Calculated properties

* Ga2NP [P3m1]: GGA-PBEsol volume 15.5 Å³/atom
* CoNiAl2 [#65]: GGA-PBE volume 11.9 Å³/atom
* ordered Sn0.5Ge0.5 [#216], (110) plane strained biaxially by -1.5%: GFN1-xTB (tight binding) volume 27.9 Å³/atom
* RuIr3Si8 [#12]: PET-OMat-S (machine-learned potential) volume 15.6 Å³/atom
* cubic perovskite NaTaO3: GGA-PBE volume 12.6 Å³/atom; vs measured: volume 12.15 Å³/atom (diffraction)
* ordered Ga0.25Al0.75P0.5Sb0.5 [#115], (001) plane strained biaxially by +1%: SevenNet-l3i5 (machine-learned potential) volume 25.1 Å³/atom
* WNi2Al [Fm-3m], at 16 GPa: EAM (force field) volume 12.6 Å³/atom
* ordered W0.5Mo0.5O3 [#74], +2.4% [001] uniaxial strain: DFT-LDA volume 13.8 Å³/atom
* ScY2AlO6 [#146]: SevenNet-l3i5 (machine-learned potential) volume 12.5 Å³/atom
* CsZnCl3 [#166]: GGA-PBEsol volume 25.7 Å³/atom
* Ca3MnReS7 [I4mm]: GGA-PBEsol volume 20.8 Å³/atom
* ordered CsSn0.5Ge0.5Br1.5Cl1.5 [#47]: GGA-PBEsol volume 33.0 Å³/atom